DFT results

cubic CuIn5S8 (copper indium sulfide) (space group F-43m) by r2SCAN → r2SCAN-calculated ε_inf 7.49
orthorhombic CuGa3P2Se2 (space group Fmm2) by r2SCAN+rVV10 → calculated minimum direct band gap 1.01 eV
hexagonal Ca5(PO4)3 (space group P6_3/m) by r2SCAN → heat of formation -3.08 eV atom⁻¹
hexagonal Na8SnO6 (sodium tin oxide) (space group P6_3cm) by AMSET (on r2SCAN's bands) → electron mobility in the photodiode 41.3 cm²/Vs, photodiode hole mobility μ_h 0.6 cm²/Vs
monoclinic Ti(SeO3)2 (space group P2_1/c) by r2SCAN → maximum zone-center phonon frequency without the nonanalytic correction 912 1/cm, strength of the most intense infrared absorption line from 770 to 1250 cm⁻¹, normalised to the whole-spectrum total 2 %, IR intensity of the strongest mode between 770 and 1250 cm⁻¹ 313 km/mol per formula unit, integrated infrared intensity per unit volume over the 770–1250 cm⁻¹ region 2.93 km/mol per Å³, strongest IR peak position (770–1250 cm⁻¹) 860 1/cm
monoclinic ordered Sc0.25Al0.75N (space group Cm) by r2SCAN → κ_L along a at 300 K (BTE, r2SCAN) 75.87 W/m-K, r2SCAN lattice thermal conductivity κ_L in the b direction at 300 K from the phonon Boltzmann equation 107.60 W/m-K, c-axis lattice thermal conductivity at 300 K from the Boltzmann transport equation with r2SCAN 73.01 W/m-K, phonon MFP at 50% of cumulative κ_L at 300 K from the Boltzmann transport equation with r2SCAN 127.9 nm, average LTC at 300 K excluding isotope scattering, from r2SCAN Boltzmann transport calculations 84.69 W/m-K, four-phonon scattering fraction for heat-carrying modes at 300 K from the Boltzmann transport equation with r2SCAN 2.0 %
hexagonal Nd-Pt-In compound NdPtIn (space group P-62m), (11-20)-oriented surface by r2SCAN → surface energy σ 1.19 J/m2
hexagonal MnPdAs (manganese palladium arsenide) (space group P-62m) by r2SCAN → heat of formation -0.43 eV atom⁻¹
tetragonal Bi2FeO6 (bismuth iron oxide) (space group P4_2/mnm) by r2SCAN → highest magnetic moment on any atom 3.72 μ_B, saturation magnetization 0.00 T, magnitude of the spin polarization at the Fermi level 0.00 %, lowest energy among non-FM spin configurations, referenced to FM -9 meV per magnetic atom
Rb3PtO4 (space group I4/mmm) by r2SCAN → frequency of the softest optical mode at the Brillouin-zone center 56 1/cm
Ag2CuAsSe4 (space group I-4) by r2SCAN → magnetic moment per atom 0.00 Bohr magnetons per atom
Au2InTe3 (space group Cc), (22-1) surface by r2SCAN+rVV10 → surface energy σ 0.38 J/m2
tetragonal K2CdGeTe4 (space group I-42m) by r2SCAN+rVV10 → G-modulus 13 GPa, E-modulus 32 GPa
antiperovskite Ca3SnO (space group Pm-3m) by r2SCAN → volume per atom 22.4 Å³/atom; vs expt.: volume 22.59 Å³/atom (diffraction)
trigonal Mg2ZnO3 (magnesium zinc oxide) (space group P-3m1) by Boltzmann equation in r2SCAN+rVV10 → Wigner coherence term as a fraction of the total lattice thermal conductivity at 300 K (r2SCAN, Boltzmann transport) 3.46 %, ratio of κ_L in the most conductive direction to that in the least conductive at 300 K (Boltzmann transport, r²SCAN) 1.57, κ_lat along the lowest-conductivity axis (T = 300 K, BTE, r²SCAN) 9.98 W/m-K, average phonon linewidth-to-frequency ratio at 300 K from the Boltzmann transport equation with r2SCAN 1.80 %, isotropically averaged lattice contribution to the thermal conductivity at 300 K (vdW-corrected r2SCAN) 13.8 W/m-K
monoclinic Cs3Er5P6S24 (space group Cc) by HSEsol → volume per atom 27.1 Å³/atom
SrMg5Sb4 (space group P-3m1), (0001) surface by r2SCAN+rVV10 → ionization potential (IP) 4.18 eV
tetragonal RaTe3O8 (space group P4_2/m) by r2SCAN+rVV10 → calculated minimum direct band gap 2.87 eV
orthorhombic V-Ir compound VIr5 (space group Cmmm) by r2SCAN → volume per atom 14.0 Å³/atom
triclinic AgCoF6 (silver cobalt fluoride) (space group P-1) by B3LYP → calculated minimum direct band gap 2.56 eV, mass density 3.93 g/cm^3, energy relative to competing phases 9 meV per atom
Sc5O7 (space group C2/m), spin-orbit: if heavy by r2SCAN → ω_log (r2SCAN, with any SOC correction) 40.8 meV, λ_ep⟨(ħω)²⟩ in r²SCAN, including any correction for spin–orbit coupling 607 meV², B_c(0 K) 0 mT
Mg2GaPN4 (space group Pmn21) by r2SCAN+rVV10 → B_0 173 GPa
rhombohedral Ce6ScO12 (cerium scandium oxide) (space group R-3) by r2SCAN → volume per atom 14.8 Å³/atom
orthorhombic GaVO4 (gallium vanadium oxide) (space group Cmcm), temperature: 300 by r2SCAN+U → phonon thermal conductivity κ_ph in the direction where it is highest, from the Boltzmann equation with r2SCAN+U at 300 K 15.16 W/m-K, average lattice thermal conductivity of the isotopically pure crystal at 300 K (BTE, r2SCAN+U) 12.73 W/m-K, four-phonon scattering fraction for heat-carrying modes at 300 K from the Boltzmann transport equation with r2SCAN+U 3.7 %, MFP above which phonons contribute half of κ_L at 300 K from the Boltzmann transport equation with r²SCAN+U 54.3 nm, a-axis lattice thermal conductivity κ_lat at 300 K (r2SCAN+U, phonon BTE) 15.16 W/m-K, κ_lat,b (300 K, BTE, r²SCAN+U) 11.80 W/m-K